Simulation summary

Task: estimate the DFT-HSE06 result for HfZr2CrC4 (space group P1) (P1 order).
Answer: electronic density of states near the Fermi level (within about 0.4 eV) 0.187 states/eV per atom, spin polarisation of the electronic states near the Fermi level 46.57 % and maximum local spin moment 2.520 μB

Task: estimate the rSCAN result for PdNiGe2 (space group P21/m).
Answer: electronic density of states near the Fermi level (within about 0.2 eV) 0.325 states/eV per atom

Task: estimate the rVV10 result for VCrCl4I2 (space group C2/m) (remark: not the ground state).
Answer: average volume per atom 28.0 Å³/atom

Q: What does DFT-PBEsol give for Pb (space group Pm-3n)?
A: The calculated band gap is 0.00 eV.
Experimentally, Pb (Fm-3m) has a band gap of 0 eV (a metal, no gap).

Q: What does MACE-MPA-0 (machine-learned potential) give for MgHfTiO5 (space group Cmc21) ((001) in-plane biaxial strain of +0.8%)?
A: The strain energy per atom is 1.574 meV/atom and the average in-plane stress (tensile positive) is 2.461 GPa.

Q: What does DFT-PBEsol give for NaNCO (space group R3m) ((0001) in-plane biaxial strain of -1.2%)?
A: The ε(0) is 4.3.

Task: estimate the DFT-PBEsol result for CrCu2ZnN (space group P4/mmm).
Answer: unit-cell parameter a 3.877 angstrom, c-axis lattice parameter 3.747 angstrom, ρ_calc 7.618 g/cm³, average distance from each atom to its closest neighbor 2.064 angstrom, shortest bond length from Cr to its first coordination sphere 1.874 angstrom and distance from chromium to the furthest atom in its first coordination sphere 1.874 angstrom

Task: estimate the DFT-PBEsol result for ZrSiO4 (space group Cmmm).
Answer: average volume per atom 10.3 Å³/atom
Measurements on ZrSiO4 (I41/amd) find a volume of 10.97 Å³/atom (diffraction).

Task: estimate the WC result for SnGeSi6 (space group I-4) ((100) in-plane biaxial strain of +1.2%).
Answer: calculated smallest direct gap 0.445 eV

Q: What does HSE06+D3 give for N (space group P21)?
A: The calculated band gap is 9.41 eV.
As measured, N2 (Pa-3) has an optical gap of 8.5 eV (film, 6 K, VUV absorption).

Q: What does PBEsol+U give for BaCaScTiO6 (space group F-43m) (lattice fixed to that of BaSrScTiO6)?
A: The electronic density of states near the Fermi level (within about 0.2 eV) is 0.589 states/eV per atom.

Task: estimate the MACE-MPA-0 (machine-learned potential) result for SrRu2O6 (space group P63/mcm) (remark: without LO-TO splitting).
Answer: highest Γ-point phonon frequency 534 1/cm
When SrRu2O6 (layered hexagonal, Ru honeycomb, P-31m) is measured, the highest zone-centre phonon is 632.5 cm⁻¹ (powder, 300 K, polarized Raman).

Q: What does PET-MAD-S 1.6 (machine-learned potential) give for HgCd6Se5Te2 (space group R3m)?
A: The lowest zone-center optical phonon frequency (negative if imaginary) is 16.47 1/cm.

Task: estimate the CHGNet 0.3.0 (machine-learned potential) result for Cs2TeBr6 (space group Fm-3m) (lattice fixed to that of Cs2TeI6).
Answer: bulk elastic modulus 7 GPa

Task: estimate the DFT-PBEsol result for Hf3VCo4 (space group P4/mmm) (+1% biaxial strain in the (001) plane).
Answer: unit-cell parameter a 3.100 angstrom, c-axis lattice parameter 11.99 angstrom, ρ_calc 11.84 g/cm³, average distance from each atom to its closest neighbor 2.639 angstrom, shortest bond length from V to its first coordination sphere 2.551 angstrom and distance from vanadium to the furthest atom in its first coordination sphere 2.551 angstrom

Q: What does DFT-PBEsol give for Y3P2 (space group R-3m)?
A: The electronic density of states near the Fermi level (within about 0.2 eV) is 0.730 states/eV per atom, the isotropic shear modulus μ (Hill approximation) is 22.97 GPa, the Young's modulus E in the Hill approximation is 61.33 GPa, the elastic constant C11 is 122.0 GPa, the elastic constant C12 is 34.07 GPa and the elastic constant C13 is 33.44 GPa.

Task: estimate the DFT-PBEsol result for CrFe3 (space group P-6m2).
Answer: average volume per atom 10.2 Å³/atom

Q: What does DFT-PBEsol give for LaRh2Si2 (space group I4/mmm)?
A: The average volume per atom is 17.2 Å³/atom.

Q: What does DFT-r2SCAN give for V3As2 (space group P4/m) (remark: doubtful)?
A: The electronic density of states near the Fermi level (within about 0.4 eV) is 0.544 states/eV per atom, the spin polarisation of the electronic states near the Fermi level is 17.50 % and the maximum local spin moment is 1.674 μB.

Q: What does HISS give for Ba2SnBi5 (space group I4mm)?
A: The electronic density of states near the Fermi level (within about 0.2 eV) is 0.372 states/eV per atom.

Q: What does DFT-PBEsol give for Zn7S5SeTe (space group R3m) (ε_[0001] = +1%, uniaxial)?
A: The strain energy per atom is 0.672 meV/atom and the tension-positive uniaxial stress is 1.133 GPa.

Q: What does GLLB-SC give for B2PAs (space group R3m) ((10-10) in-plane biaxial strain of -2.4%)?
A: The electron effective mass is 0.31 m0.

Q: What does DFT (LDA) give for Ti3TeSe (space group Cmcm) (remark: doubtful: it includes the strain energy of another functional's geometry)?
A: The formation energy per atom is -0.77 eV/atom.

Task: estimate the PBEsol+DMFT result for CoRh2Se4 (space group C2/m) ([001], [010] shear strain component = +3.6%).
Answer: largest lasting magnetic moment of any d shell in the paramagnetic regime 0.512 μB, max. instantaneous d moment 1.463 μB and m*/m_band 1.437